{"formula": "Li2MgTl intermetallic", "sg": "Fm-3m, no. 225", "xc": "PBEsol", "elastic constant C44 [GPa]": 39.19, "Poisson's ratio (Hill average)": 0.232}
{"formula": "MgGeN2 (magnesium germanium nitride)", "sg": "R3m, no. 160", "case": "+1.5% biaxial strain in the (0001) plane", "xc": "PBEsol", "elastic constant C44 [GPa]": 55.29, "energy relative to the unstrained cell [meV/atom]": 5.081, "mean in-plane stress, positive in tension [GPa]": 4.646, "Poisson's ratio (Hill average)": 0.269, "longitudinal speed of sound in a polycrystal [km/s]": 7.130, "transverse speed of sound in a polycrystal [km/s]": 4.007}
{"formula": "vanadium molybdenum aluminum nitride V3MoAl2N2", "sg": "P3m1, no. 156", "xc": "MACE-MPA-0 (machine-learned potential)", "elastic constant C44 [GPa]": 107.4, "Poisson's ratio (Hill average)": 0.306, "longitudinal speed of sound in a polycrystal [km/s]": 7.625, "transverse speed of sound in a polycrystal [km/s]": 4.030, "elastic Debye temperature [K]": 588.2}
{"formula": "Mo3Ni intermetallic", "sg": "Pm-3m, no. 221", "xc": "PBEsol", "elastic constant C44 [GPa]": 148.8, "Poisson's ratio (Hill average)": 0.351, "longitudinal speed of sound in a polycrystal [km/s]": 6.080, "transverse speed of sound in a polycrystal [km/s]": 2.910, "elastic Debye temperature [K]": 404.0}
{"formula": "Cd2STe", "sg": "P3m1", "xc": "PET-OMAD-S (machine-learned potential)", "elastic constant C44 [GPa]": 8.75, "Poisson's ratio (Hill average)": 0.384, "longitudinal speed of sound in a polycrystal [km/s]": 3.408, "transverse speed of sound in a polycrystal [km/s]": 1.478, "elastic Debye temperature [K]": 161.4}
{"formula": "alpha-cristobalite SiO2", "sg": "P41212", "xc": "PET-OMAD-S (machine-learned potential)", "elastic constant C44 [GPa]": 67.73, "Poisson's ratio (Hill average)": -0.266, "longitudinal speed of sound in a polycrystal [km/s]": 5.288, "transverse speed of sound in a polycrystal [km/s]": 4.113, "elastic Debye temperature [K]": 531.5, "measured": "C44 = 67.2 GPa (single crystal, Brillouin scattering), Poisson's ratio = -0.164 (single crystal, Brillouin scattering), Debye temperature = 475 K (cristobalite, low-temperature limit); SiO2 (amorphous): transverse speed of sound = 3.76 km/s; SiO2 (amorphous, fused quartz): longitudinal speed of sound = 5.96 km/s (isotropic glass)"}
{"formula": "IrRhAl2 intermetallic", "sg": "P3m1, no. 156", "xc": "PET-OMat-S (machine-learned potential)", "elastic constant C44 [GPa]": 21.41, "Poisson's ratio (Hill average)": 0.349, "longitudinal speed of sound in a polycrystal [km/s]": 4.811, "transverse speed of sound in a polycrystal [km/s]": 2.315, "elastic Debye temperature [K]": 316.1}
{"formula": "AgNi intermetallic", "sg": "P-3m1, no. 164", "xc": "PET-OMat-S (machine-learned potential)", "elastic constant C44 [GPa]": 28.13, "Poisson's ratio (Hill average)": 0.366, "longitudinal speed of sound in a polycrystal [km/s]": 4.244, "transverse speed of sound in a polycrystal [km/s]": 1.948, "elastic Debye temperature [K]": 268.9}
{"formula": "hcp magnesium", "sg": "P63/mmc, no. 194", "case": "at 1 GPa", "xc": "PET-OMAD-S (machine-learned potential)", "elastic constant C44 [GPa]": 19.98, "Poisson's ratio (Hill average)": 0.271, "longitudinal speed of sound in a polycrystal [km/s]": 6.059, "transverse speed of sound in a polycrystal [km/s]": 3.394, "elastic Debye temperature [K]": 402.5, "measured": "Mg (P63/mmc) at ambient pressure: Poisson's ratio = 0.29 (>99% pure), longitudinal speed of sound = 5.77 km/s (drawn, annealed), transverse speed of sound = 3050 m/s (298 K, annealed), Debye temperature = 320 K (calorimetric, from Cv measurements); Mg (hcp, P63/mmc) at ambient pressure: C44 = 16.32 GPa (single crystal, 298 K, adiabatic)"}
{"formula": "TiCu2Al intermetallic", "sg": "P4mm, no. 99", "xc": "PET-OMAD-S (machine-learned potential)", "elastic constant C44 [GPa]": 96.54, "Poisson's ratio (Hill average)": 0.371, "longitudinal speed of sound in a polycrystal [km/s]": 5.293, "transverse speed of sound in a polycrystal [km/s]": 2.399, "elastic Debye temperature [K]": 339.0}
{"formula": "BaAlSiH", "sg": "P3m1, no. 156", "xc": "PET-OMAD-S (machine-learned potential)", "elastic constant C44 [GPa]": 41.19, "highest zone-centre vibration of the computed cell [cm⁻¹]": 1216, "Poisson's ratio (Hill average)": 0.200, "longitudinal speed of sound in a polycrystal [km/s]": 4.987, "transverse speed of sound in a polycrystal [km/s]": 3.053, "elastic Debye temperature [K]": 367.5}
{"formula": "MoRhAl2 intermetallic", "sg": "P4/mmm, no. 123", "xc": "MACE-MPA-0 (machine-learned potential)", "elastic constant C44 [GPa]": 99.51, "Poisson's ratio (Hill average)": 0.287, "longitudinal speed of sound in a polycrystal [km/s]": 5.866, "transverse speed of sound in a polycrystal [km/s]": 3.204, "elastic Debye temperature [K]": 441.2}
{"formula": "beta-thallium", "xc": "PBE", "elastic constant C44 [GPa]": 9.67, "Poisson's ratio (Hill average)": 0.393, "longitudinal speed of sound in a polycrystal [km/s]": 1.794, "transverse speed of sound in a polycrystal [km/s]": 0.754, "elastic Debye temperature [K]": 80.33, "measured": "C44 = 12 GPa (at 523 K, by inelastic neutron scattering); Tl (P63/mmc): longitudinal speed of sound = 1630 m/s (293 K), transverse speed of sound = 480 m/s, or 0.48 km/s; Tl (phase not stated): Debye temperature = 78.5 K (calorimetric, from low-temperature heat capacity); Tl (α-Tl, hcp, P63/mmc): Poisson's ratio = 0.45"}
{"formula": "cubic rhenium trioxide", "case": "at 5 GPa", "xc": "PBEsol", "elastic constant C44 [GPa]": 66.40, "Poisson's ratio (Hill average)": 0.294, "longitudinal speed of sound in a polycrystal [km/s]": 7.890, "transverse speed of sound in a polycrystal [km/s]": 4.260, "elastic Debye temperature [K]": 600.2, "measured": "ReO3 (ReO3 type, Pm-3m) at ambient pressure: C44 = 68 GPa (single crystal, 303 K, free vibration resonance), Debye temperature = 544 K (single crystal, 78 K, from elastic constants); ReO3 (cubic, Pm-3m) at ambient pressure: Poisson's ratio = 0.235 (293 K, Hill average from single-crystal elastic constants, resonance)"}
{"formula": "CdHgSeTe", "sg": "P3m1, no. 156", "xc": "LDA", "elastic constant C44 [GPa]": 10.06, "Poisson's ratio (Hill average)": 0.396, "longitudinal speed of sound in a polycrystal [km/s]": 3.171, "transverse speed of sound in a polycrystal [km/s]": 1.316, "elastic Debye temperature [K]": 141.6}
{"formula": "rock-salt zirconium carbide", "sg": "Fm-3m, no. 225", "xc": "PBEsol", "elastic constant C44 [GPa]": 155.6, "Poisson's ratio (Hill average)": 0.209, "longitudinal speed of sound in a polycrystal [km/s]": 8.312, "transverse speed of sound in a polycrystal [km/s]": 5.043, "elastic Debye temperature [K]": 710.3, "measured": "C44 = 159.3 GPa (cubic, single crystal, 298 K), Poisson's ratio = 0.19 (298 K), longitudinal speed of sound = 8.24 km/s (298 K), Debye temperature = 699 K (experimental value quoted from Chang)"}